First-principles data

Calculations on ScTiB4 (P6/mmm) (1 + 1 superlattice) with r2SCAN+D3(BJ)-ATM yield a computed band gap of 0.00 eV.
Calculations on Cs2GeCl5I (I4mm) (+0.75% biaxial strain in the (110) plane) with HSE06 yield a computed smallest valence-to-conduction band gap at the same k-point of 2.208 eV.
With r2SCAN+D3(BJ)-ATM, we obtain for V₂RhSi₂ (P4/mbm) a formation enthalpy of -0.60 eV/atom.
With PBEsol+DMFT, we obtain for Zr3NiO (Cmcm) (-1% biaxial strain in the (001) plane) a largest persistent d-electron local moment in the paramagnet of 0.049 μ_B, a highest instantaneous on-site magnetic moment of the d electrons of 1.058 μ_B and a mass enhancement m*/m of 1.056.
With PBEsol, we obtain for Sc₂BiAs (R3̄m) (remark: without LO-TO splitting) a maximum zone-center phonon frequency (no LO-TO splitting) of 237 cm⁻¹.
Calculations on Ti2Sn (P63/mmc) (at 12 GPa) with PBEsol yield an atomic volume of 16.3 A^3/atom. As measured, Ti2Sn (P63/mmc) at ambient pressure has a volume of 17.81 Å³/atom (diffraction).
With LDA, we obtain for LaPdGaAl₂ (Imm2) a computed band gap of 0.00 eV.
With r2SCAN, we obtain for BaYZn (P4/mmm) an average DOS within approximately ±0.2 eV of the Fermi level of 1.121 states/eV per atom, a Drude plasma energy ħω_p averaged over directions of 2.746 eV, a free-carrier plasma energy in the ab plane of 3.036 eV, an intraband plasma frequency ω_p (E ∥ c) of 2.046 eV, an orientationally averaged ρλ figure of merit of 20.81 10⁻¹⁶ Ω m² and a ρ_0λ within the basal plane of 17.56 10⁻¹⁶ Ω m².
With PBEsol, we obtain for LiHg₂AlSe₄ (I4̄) (+2% biaxial strain in the (110) plane) a lowest Γ-point phonon frequency excluding acoustic modes (imaginary reported as negative) of 28.43 cm⁻¹.
Calculations on D0c Pt₃Al with optB86b-vdW yield a formation enthalpy of -0.70 eV/atom. Experimentally, Pt3Al (P4/mbm) has a formation enthalpy of -280 kJ/mol, or -0.7255 eV/atom (quoted from the de Boer 1988 and Pretorius 1991 compilations).
With HSE06, we obtain for La₂Au₃Si (Pmm2) an atomic volume of 23.8 A^3/atom.
With revTPSS, we obtain for MgGeP₂O₈ (C2/m) (remark: doubtful: it includes the strain energy of another functional's geometry) a formation enthalpy of -2.17 eV/atom.
Calculations on Cu2SnS3 (Imm2) with HSE06 yield a lowest Γ-point phonon frequency excluding acoustic modes (imaginary reported as negative) of 65.06 cm⁻¹.
With HSE06, we obtain for Zr₂VN₃ (C2/m) a net magnetic moment μ of 0.37 Bohr magnetons per atom.
With HSE06+D3, we obtain for CdI2-type VI₂ (+3% uniaxial strain along [1-100]) (remark: without LO-TO splitting) a maximum zone-center phonon frequency (no LO-TO splitting) of 208 cm⁻¹.
With r2SCAN+SOC, we obtain for ZrMoCN (P6̄) an average DOS within approximately ±0.4 eV of the Fermi level of 0.438 states/eV per atom.
Calculations on Ti₂AgAl₃ (P3m1) with PBEsol yield an atomic volume of 16.4 A^3/atom.
Calculations on SiGe (P6₃/mmc) with HSE06 yield an average DOS within approximately ±0.2 eV of the Fermi level of 0.294 states/eV per atom and an average Fermi velocity of 13.68 10⁵ m/s.
Calculations on MnPt5 (Cmmm) with PET-OMat-S (machine-learned potential) yield a lowest Γ-point phonon frequency excluding acoustic modes (imaginary reported as negative) of 88.66 cm⁻¹.
Calculations on CaWO₃ (R3̄c) with HSE06 yield a computed band gap of 0.00 eV.
With PET-OMat-S (machine-learned potential), we obtain for Zn₂InSb₂ (P3̄m1) (remark: without LO-TO splitting) a maximum zone-center phonon frequency (no LO-TO splitting) of 142 cm⁻¹.
With r2SCAN+rVV10, we obtain for Na₃MnH₆ (R3̄) (-1.2% biaxial strain in the (11-20) plane) a net magnetic moment μ of 0.20 Bohr magnetons per atom.
Calculations on Y₂NiAg (Amm2) (+6.75% shear strain between [001] and [100]) with r2SCAN yield an average DOS within approximately ±0.2 eV of the Fermi level of 0.634 states/eV per atom, an average Fermi velocity of 4.092 10⁵ m/s, an energy difference ΔE with respect to the unstrained lattice of 8.229 meV atom⁻¹ and a τ of 1.783 GPa.
Calculations on RbBeBr₂Cl (Cmc2₁) with r2SCAN+D3(BJ) (remark: doubtful: it includes the strain energy of another functional's geometry) yield an alloy formation enthalpy from the Cmc21 parent compounds RbBeCl₃ and RbBeBr₃ of -1.815 meV atom⁻¹.
With PBEsol, we obtain for 4H-SiC (P6₃mc) (-0.5% biaxial strain in the (10-10) plane) an atomic volume of 10.3 A^3/atom. Experiment gives unstrained SiC (R3m) a volume of 10.34 Å³/atom (diffraction).
Calculations on Y₂ScInN₄ (Cmmm) with r2SCAN yield a lowest Γ-point phonon frequency excluding acoustic modes (imaginary reported as negative) of 88.89 cm⁻¹.
Calculations on cubic perovskite LiTaO₃ with PBEsol yield an average high-frequency dielectric constant of 5.226, a polarization-averaged long-wavelength refractive index of 2.286 and an extraordinary minus ordinary refractive index of 0.000. When LiTaO3 (R3c) is measured, the electronic permittivity is 4.73 (single crystal, at 500 nm, in the basal plane, square of index near 500 nm, not long-wavelength limit), the refractive index is 2.175 (single crystal, at 589 nm) and the size of the birefringence is 0.002 (stoichiometric, negative sign).
With r2SCAN+rVV10, we obtain for CrRh (Pmma) (at 2 GPa) an average DOS within approximately ±0.2 eV of the Fermi level of 0.980 states/eV per atom and an average Fermi velocity of 3.648 10⁵ m/s.
Calculations on LaCoNiAs2 (I-4m2) with HSE06 (remark: doubtful) yield an atomic volume of 17.7 A^3/atom.
Calculations on PdNiSi4 (R-3m) with r2SCAN yield an average DOS within approximately ±0.2 eV of the Fermi level of 0.312 states/eV per atom, a Drude plasma energy ħω_p averaged over directions of 5.570 eV, a free-carrier plasma energy in the ab plane of 5.623 eV, an intraband plasma frequency ω_p (E ∥ c) of 5.460 eV, an orientationally averaged ρλ figure of merit of 12.53 10⁻¹⁶ Ω m² and a ρ_0λ within the basal plane of 12.09 10⁻¹⁶ Ω m².
Calculations on Ca₅SeS₃Te (Cm) with r2SCAN yield a lowest Γ-point phonon frequency excluding acoustic modes (imaginary reported as negative) of 83.11 cm⁻¹, an average high-frequency dielectric constant of 4.976 and a polarization-averaged long-wavelength refractive index of 2.231.
Calculations on CsRb₂AsF₆ (R3) (on the lattice of CsRb2SbF6) with CAM-B3LYP yield a lowest Γ-point phonon frequency excluding acoustic modes (imaginary reported as negative) of 53.74 cm⁻¹.